Computed values

## tetragonal lanthanum tantalate (LaTaO4) (I41/a, #88), +3.6% biaxial strain in the (001) plane
PET-OMat-S (machine-learned potential) results
remark: without LO-TO splitting
ω_max(Γ): 782 1/cm
experiment: unstrained LaTaO4 (P21/c): highest zone-centre phonon 832 cm⁻¹ (polycrystal, 97.5% dense, infrared reflectivity fit)

## trigonal Rb6OTe2 (P-3m1, #164), on the lattice of Cs6OTe2
PBEsol results
remark: doubtful
ε_∞ (isotropic average): 4.176
polarization-averaged long-wavelength refractive index: 2.043